{"compound": "α-PbO2-type GeO2", "system": "(100) slab, 6.5 Å thick layer", "method": "PBEsol", "electron affinity χ [eV]": 6.5}
{"compound": "ordered In0.5Al0.5P", "space_group": "Pmc21, orthorhombic", "system": "(110) slab, 10.4 Å thick layer", "method": "rVV10", "electron affinity χ [eV]": 4.1}
{"compound": "HfSSe", "space_group": "P3m1, trigonal", "system": "free-standing 2D crystal, 2 ML", "method": "HSE06@PBE", "electron affinity χ [eV]": 4.7}
{"compound": "ε-InSe", "space_group": "P-6m2", "system": "sheet, 3 layers", "method": "PBE+D3(BJ)", "electron affinity χ [eV]": 4.7, "observed": "InSe (layered, R3m): electron affinity = 4.45 eV (few layers)"}
{"compound": "GaTiCl6", "space_group": "R3, rhombohedral", "system": "free-standing 2D crystal, layer count 1", "method": "r²SCAN", "electron affinity χ [eV]": 5.4}
{"compound": "ordered Ga0.5Al0.5P", "space_group": "Pmn21, orthorhombic", "system": "(100) slab, 7.7 Å thick layer", "method": "PBE", "electron affinity χ [eV]": 3.7}
{"compound": "zinc-blende BP", "space_group": "F-43m", "system": "(110) surface, 14.4 Å film", "method": "r²SCAN", "electron affinity χ [eV]": 5.1}
{"compound": "BiKS2", "system": "(11-20)-oriented slab, approximately 10 Å thick, with Rb on the outermost K sites", "method": "LDA", "electron affinity χ [eV]": 3.2}